Computed values

Ge2Sb2Te5 (Cm), -1.2% uniaxial strain along [001] / PET-OMat-S (machine-learned potential) / energy relative to the unstrained structure: 0.803 meV atom⁻¹ / σ_uniaxial (tensile > 0): -0.665 GPa
KNaSeO4 (P-3m1, no. 164) / MACE-MPA-0+D3(BJ) (machine-learned potential) / atomic volume: 15.4 Å³ per atom
CoAl3 (P4/mmm, no. 123) / r2SCAN+rVV10 / formation energy: -0.22 eV per atom; vs measured: CoAl3 (phase not stated): formation enthalpy -36.4 kcal/mol (298 K)
Pt2MnGa (Fm-3m) / PBE / density of states N(E) averaged over approximately EF ± 0.2 eV: 0.511 states/eV per atom / avg. Fermi velocity vF: 6.145 10⁵ m/s / spin polarisation near the Fermi level: -17.96 % / maximum atom-resolved spin moment: 3.616 μB
FeGe2 (iron digermanide) (Fmmm, no. 69), +1% isotropic strain within the (001) plane / PBE / density of states N(E) averaged over approximately EF ± 0.4 eV: 0.441 states/eV per atom / maximum atom-resolved spin moment: 1.355 μB; vs measured: unstrained FeGe2 (I4/mcm): ordered moment 1.2 μB (for Fe)
SbI3 (antimony triiodide), isolated sheet / LDA / electron affinity: 4.08 eV
Sn2SSe, isolated sheet / PBEsol / ionization potential: 4.29 eV
BaSrMgReO6 (F-43m, no. 216), uniaxial [001] strain of -1.5% / PW91 / density of states N(E) averaged over approximately EF ± 0.2 eV: 0.389 states/eV per atom / spin polarisation near the Fermi level: 76.55 % / maximum atom-resolved spin moment: 0.653 μB